Simulation summary

formula & symmetry & experimental value & theory & remark & calculated band gap [eV] \\
\hline
MgGaO4B & Pnma, no. 62 & - & r2SCAN meta-GGA & - & 4.1 \\
LiHgNpO5 & C2/c & - & HSE06 hybrid DFT & - & 2.7 \\
C10H13NOS & P-1, no. 2 & - & HSE06 hybrid DFT & - & 3.9 \\
AgPtRh & P4/nmm, no. 129 & - & HSE06 hybrid DFT & - & 0.0 \\
Cd2Na2CsCl7 & I4/mmm, no. 139 & - & HSE06 hybrid DFT & - & 3.8 \\
Er3Cu4Ge4 & Immm & - & r2SCAN meta-GGA & 4f levels left out & 0.0 \\
TiZrPb2O6 & I4mm, no. 107 & - & HSE06 hybrid DFT & - & 3.4 \\
C15H11BrO & P-1, no. 2 & - & r²SCAN+rVV10 & - & 2.3 \\
RuMg23La6 & Fm-3m, no. 225 & - & r2SCAN meta-GGA & - & 0.0 \\
C21H21ClSn & R3, no. 146 & - & HSE06 hybrid DFT & - & 4.5 \\
NiGdP & P63/mmc, no. 194 & - & r2SCAN meta-GGA & - & 0.0 \\
CdRb3Br5 & I4/mcm, no. 140 & - & HSE06 hybrid DFT & - & 4.1 \\
LuAuSi & P-6m2 & - & r2SCAN meta-GGA & - & 0.0 \\
GaBaAs & C2/m, no. 12 & - & HSE06 hybrid DFT & - & 0.0 \\
MnCrNbTi & F-43m, no. 216 & - & r2SCAN meta-GGA & - & 0.0 \\
AgPt3 & R-3m, no. 166 & - & r2SCAN meta-GGA & - & 0.0 \\
NaCsSe & P4/nmm, no. 129 & - & HSE06 hybrid DFT & - & 3.1 \\
GaCu2Y3 & P-3m1, no. 164 & - & r2SCAN meta-GGA & - & 0.0 \\
UTl3F7 & Cm, no. 8 & - & HSE06 hybrid DFT & - & 3.3 \\
C12H20CuN12Na2O18 & P-1, no. 2 & - & r²SCAN+rVV10 & - & 2.1 \\
CoSi3P3 & P21, no. 4 & band gap 1.46 eV (powder, diffuse reflectance) & GW (G0W0@r²SCAN) & - & 1.7 \\
NbMnRuGe & F-43m & - & r2SCAN meta-GGA & - & 0.0 \\
MoVZnO4 & C2/c, no. 15 & - & r²SCAN+U & - & 1.2 \\
C36H12F4N4 & P-1, no. 2 & - & HSE06 hybrid DFT & - & 0.8 \\
ZnPtCa & Pnma, no. 62 & - & r2SCAN meta-GGA & - & 0.0 \\
MnLiF4 & I41md, no. 109 & - & HSE06 hybrid DFT & - & 3.9 \\
Al2CaGeO6 & C2/c, no. 15 & - & HSE06 hybrid DFT & - & 5.2 \\
Sr2NF & R-3m, no. 166 & - & HSE06 hybrid DFT & - & 2.6 \\
UAc2Rb2Se6 & C2/m, no. 12 & - & HSE06 hybrid DFT & - & 2.7 \\
PuCdBa2S5 & Cmc21, no. 36 & - & HSE06 hybrid DFT & - & 1.5 \\
CaOHBr & C2/m, no. 12 & - & r²SCAN+rVV10 & - & 5.3 \\
Zn5SrBa & Pnma, no. 62 & - & r2SCAN meta-GGA & - & 0.0 \\